First-principles data

InGaSe2 (P42/m) / PET-OMat-S (machine-learned potential) / volume: 39 Å³/atom
RaAgSCl (P4/nmm) / DFT (PBEsol) / volume: 25 Å³/atom
CrP2Se6 (R3, no. 146), +3% biaxial strain in the (0001) plane, other dimensions held / HSE06 hybrid DFT / calculated band gap: 0.0 eV
rhombohedral BiFeO3 (R3c), +5.4% shear strain between [1-100] and [11-20] / HSE06 hybrid DFT / mean electron mass: 2.11 m_e
TaRhCu2 (Pmmn) / r2SCAN meta-GGA / energy of formation: -0.2 eV/atom
LaYO3 (R3, no. 146) / DFT (PBEsol) / energy of formation: -3.6 eV/atom
NbIrGa5 (P4/mmm, no. 123) / PET-OMat-S (machine-learned potential) / volume: 17 Å³/atom
MgHgSeTe (Pmm2, no. 25) / DFT (PBEsol) / lattice constant a: 4.451 Å / lattice constant b: 4.472 Å / lattice constant c: 6.151 Å / density: 5.853 g/cm³ / mean distance to the nearest neighbour: 2.662 Å
LaAg5Se4 (C2/m, no. 12), -0.8% biaxial strain in the (100) plane / HSE06 hybrid DFT / calculated smallest direct gap: 0.520 eV
RuGa2 (Fddd, no. 70), +1% biaxial strain in the (001) plane / r2SCAN meta-GGA / volume: 14 Å³/atom
Cd4La3LuPd8 (R-3m) / r2SCAN meta-GGA / density of states within about 0.4 eV of the Fermi level: 0.453 states/eV per atom
Pb2Li2STeF2 (P4mm) / rev-vdW-DF2 / onset of strong absorption (10 per μm): 2.595 eV / reflectance at 589 nm: 27.79 % / refractive index at 589 nm: 3.226 / extinction coefficient at 589 nm: 0.101 / refractive index at 193 nm: 1.525 / extinction coefficient at 193 nm: 1.794
Ga4Se3S (P63mc, no. 186), at 4.5 GPa / HSE06+D3 / lattice constant a: 3.633 Å / lattice constant c: 30.16 Å / density: 5.277 g/cm³ / mean distance to the nearest neighbour: 2.388 Å / shortest distance from Ga to its first shell of neighbours: 2.330 Å / longest distance from Ga to its first shell of neighbours: 2.410 Å
wolframite-type InVO4 (P2/c), +2% biaxial strain in the (100) plane / CHGNet 0.3.0 (machine-learned potential) / volume: 12 Å³/atom; vs lab value: unstrained InVO4 (Cmcm): volume = 13.53 Å³/atom (diffraction)
AlPSnS (P3m1, no. 156) / rev-vdW-DF2 / hole mass (harmonic mean over directions): 0.315 m_e / shear modulus (Hill average): 20.64 GPa / Young's modulus (Hill average): 51.14 GPa / elastic constant C11: 104.3 GPa / elastic constant C12: 25.76 GPa
ZnCd4Se5 (I-4, no. 82) / PET-OMAD-S (machine-learned potential) (remark: without LO-TO splitting) / top optical phonon: 205 cm-1
Au4Cu3 (I4/mmm, no. 139) / DFT (PBEsol) (remark: without LO-TO splitting) / top optical phonon: 217 cm-1
Hg3BiI3 (Pm, no. 6) / r2SCAN meta-GGA / density: 6.913 g/cm³ / mean distance to the nearest neighbour: 2.853 Å / lattice constant a: 7.535 Å / lattice constant b: 5.119 Å / lattice constant c: 7.596 Å / β of the conventional cell: 102.4 °
MgBAsO5 (P3121, no. 152) / DFT (PBEsol) (remark: doubtful) / hole mass (harmonic mean over directions): 1.812 m_e
Ag3CuSe2 (R32, no. 155), -1% biaxial strain in the (11-20) plane / DFT (PBEsol) / density of states within about 0.2 eV of the Fermi level: 0.052 states/eV per atom / energy relative to the unstrained cell: 1.267 meV/atom / mean in-plane stress, positive in tension: -0.985 GPa
Ga4AlInN6 (R3, no. 146) / DFT (PBEsol) / lowest optical phonon at the zone centre (negative if imaginary): 123.2 cm⁻¹ / mean electronic relative permittivity: 5.975 / long-wavelength refractive index (mean over directions): 2.444
Ni6CuGe (P-6m2, no. 187), +3% uniaxial strain along [1-100] / DFT-LDA / net moment: 0.1 μB/atom
PbHgS2 (P4/mmm, no. 123) / RPA@r2SCAN / energy of formation: -0.4 eV/atom
Fe5Sn2Si (Cmmm, no. 65), -1.5% uniaxial strain along [010] / r2SCAN meta-GGA (remark: not the ground state; doubtful: it relaxed to a cell whose proportions differ from the given one's by over 8%) / density of states within about 0.4 eV of the Fermi level: 0.662 states/eV per atom / spin polarisation near the Fermi level: -30.51 % / largest spin moment on one atom: 2.907 μB / energy relative to the unstrained cell: 0.912 meV/atom / uniaxial stress, positive in tension: -1.641 GPa